Calculated properties

Crystal & Symmetry & Case & Functional & Remark & Result & experiment \\
\hline
ZrS2 (zirconium disulfide) & I-42d & - & HSE06 & - & theoretical lowest direct bandgap 3.129 eV & - \\
SnO (tin monoxide) & - & nanosheet, -1% equibiaxial in-plane strain & PBEsol & - & EA 2.60 eV & - \\
fct iron platinum & - & - & PBEsol & - & E_f -0.21 eV/atom & formation enthalpy = -45.9 kJ/mol (give or take 0.02) \\
ScPb2NbO6 & Amm2 & biaxial ε∥ = -2%, (100) plane & PBE & - & a-axis lattice constant 8.223 Å; unit-cell parameter b 5.772 Å; cell length c 5.903 Å; ρ_calc 7.684 g cm⁻³; average nearest-neighbor distance ⟨dNN⟩ 2.044 Å; shortest Pb nearest-neighbour distance 2.421 Å & - \\
TaVN2 & P-6 & biaxial ε∥ = -2%, (0001) plane & PET-OMAD-S (machine-learned potential) & - & atomic volume 10.0 Å^3/atom & - \\
Mg2PCl & R3m & biaxial ε∥ = -1.2%, (0001) plane & MACE-MPA-0 (machine-learned potential) & - & strain-induced change in total energy 2.149 meV per atom; average in-plane stress (σxx + σyy)/2 (tensile > 0) -1.136 GPa & - \\
CrWN2 & P63/mmc & - & PBE & doubtful & E_f -0.38 eV/atom & - \\
Ni2AlAs & Pmc21 & biaxial ε∥ = +2%, (100) plane & PW91 & - & atomic volume 13.9 Å^3/atom & - \\